{"compound": "ordered TaSi0.5Ge0.5", "space_group": "#47", "method": "DFT (PBE)", "N(E) within ~0.2 eV of EF [states/eV per atom]": 0.442, "average electron speed at the Fermi level [10⁵ m/s]": 7.285}
{"compound": "B2 ScCu", "method": "SevenNet-0 (machine-learned potential)", "volume [Å3/atom]": 17.2, "experiment": "volume 17.26 Å³/atom (diffraction)"}
{"compound": "PbSn4Se5", "space_group": "#139", "system": "under biaxial strain of -1.6% in the (001) plane", "method": "DFT (PBEsol)", "total energy per atom referenced to zero strain [meV/atom]": 7.035, "half-trace of the in-plane stress tensor (compression negative) [GPa]": -2.706}
{"compound": "KTlAl2Cl8", "space_group": "#65", "method": "RPBE", "remark": "doubtful", "mh* (harmonic average over directions) [m₀]": 2.748}
{"compound": "Zr8CN7", "space_group": "C2/m", "system": "+3.6% uniaxial strain along [100]", "method": "optB88-vdW", "N(E) within ~0.4 eV of EF [states/eV per atom]": 0.308}
{"compound": "ScMn6Sn6", "space_group": "#191", "system": "FM spin arrangement", "method": "DFT (PBEsol)", "ΔHf [eV per atom]": -0.17}
{"compound": "NaNi2F6", "space_group": "#102", "method": "r2SCAN meta-GGA", "maximum local spin moment [μB]": 2.140}
{"compound": "ScTaP2", "space_group": "P-3m1", "method": "DFT (PBEsol)", "volume [Å3/atom]": 17.0}
{"compound": "hcp Ni", "space_group": "P63/mmc", "method": "EAM (force field)", "remark": "without LO-TO splitting", "highest Γ-point phonon frequency [1/cm]": 321}
{"compound": "ordered Si0.5Ge0.375Sn0.125", "space_group": "#6", "system": "under biaxial strain of -1% in the (001) plane", "method": "DFT (PBEsol)", "total energy per atom referenced to zero strain [meV/atom]": 2.434, "half-trace of the in-plane stress tensor (compression negative) [GPa]": -1.661}
{"compound": "KMgAs", "space_group": "#129", "method": "PET-OMat-S (machine-learned potential)", "elastic tensor component C44 [GPa]": 13.49, "Poisson's ratio (Hill)": 0.223, "polycrystalline longitudinal sound velocity [km s⁻¹]": 4.224, "isotropic aggregate VS [km s⁻¹]": 2.523, "Debye characteristic temperature from elastic data [K]": 275.3}
{"compound": "Hf2CTe2", "space_group": "#139", "method": "rev-vdW-DF2", "remark": "doubtful", "N(E) within ~0.2 eV of EF [states/eV per atom]": 0.223}
{"compound": "Sn3Ge4Si3", "space_group": "Cm", "method": "PET-MAD-S 1.6 (machine-learned potential)", "Debye characteristic temperature from elastic data [K]": 303.1}
{"compound": "Fe3Pt2Co3", "space_group": "#115", "system": "under biaxial strain of +0.5% in the (001) plane", "method": "DFT (PBE)", "lattice strain perpendicular to the (001) planes [%]": -0.607}
{"compound": "ZrTiBr3Cl3", "space_group": "#157", "method": "vdW-DF-C09", "ΔHf [eV per atom]": -2.03}
{"compound": "InGa3N2AsP", "space_group": "#8", "method": "r2SCAN meta-GGA", "remark": "doubtful: so small a gap may close between the k-points", "calculated band gap [eV]": 0.09}
{"compound": "WC-type tantalum nitride", "system": "under biaxial strain of -1.5% in the (0001) plane", "method": "DFT (PBE)", "lattice strain perpendicular to the (0001) planes [%]": 0.562}
{"compound": "Ba2ZrPbO6", "space_group": "#123", "system": "biaxially strained by +3% in the (001) plane, cell otherwise fixed", "method": "PET-OMAD-S+D3(BJ) (machine-learned potential)", "total energy per atom referenced to zero strain [meV/atom]": 26.25, "half-trace of the in-plane stress tensor (compression negative) [GPa]": 8.673}
{"compound": "SnC7", "space_group": "P-6m2", "method": "GFN1-xTB (tight binding)", "remark": "doubtful: it relaxed to a cell whose proportions differ from the given one's by over 8%", "lowest zone-center optical phonon frequency (negative if imaginary) [1/cm]": -847.6}
{"compound": "CaPbTe2", "space_group": "#123", "system": "under biaxial strain of +0.8% in the (001) plane", "method": "optB88-vdW", "calculated band gap [eV]": 1.13}
{"compound": "MgNi2O3", "space_group": "#164", "system": "biaxially strained by -3% in the (0001) plane, cell otherwise fixed", "method": "DFT (PBEsol)", "net magnetization [μB per atom]": 0.67}
{"compound": "LaMn2Ag3", "space_group": "P6/mmm", "method": "DFT (PBEsol)", "density [g cm⁻³]": 8.256, "mean distance to the closest neighbouring atom [angstrom]": 2.791, "lattice constant a [angstrom]": 5.491, "lattice constant c [angstrom]": 4.409, "average Ag-site bond length (8 nearest neighbors) [angstrom]": 2.730}
{"compound": "TaCu", "space_group": "#221", "method": "PET-OMAD-S (machine-learned potential)", "volume [Å3/atom]": 14.6}
{"compound": "Janus SnSSe", "system": "under 1 GPa", "method": "PBE+D3(BJ)", "volume change [%]": -3.052}